Calculated properties

With PBEsol, we obtain for cubic rubidium calcium bromide a mean atomic volume of 35.4 Å^3/atom.
Calculations on NbVB4 (Pmmm) (1/1 superlattice) with r2SCAN yield a mean atomic volume of 8.6 Å^3/atom.
With PBEsol, we obtain for Ag2PbGeCl6 (R3) a mean atomic volume of 25.7 Å^3/atom.
Calculations on Mn3PtAs (P-4m2) with PBEsol yield a mean atomic volume of 17.6 Å^3/atom.
With r2SCAN, we obtain for MgHgGe2As4 (I-4) a mean atomic volume of 25.0 Å^3/atom.
Calculations on YTiS (P4/nmm) with MACE-MPA-0 (machine-learned potential) yield a mean atomic volume of 20.7 Å^3/atom.
With rVV10, we obtain for InGa7Se6S2 (P3m1) (at p = 1 GPa) a mean atomic volume of 24.6 Å^3/atom.
Calculations on potassium peroxide (P6_3/mmc) with vdW-DF3-opt2 yield a mean atomic volume of 17.3 Å^3/atom. In the lab, KO (Cmce) shows a volume of 19.10 Å³/atom (diffraction).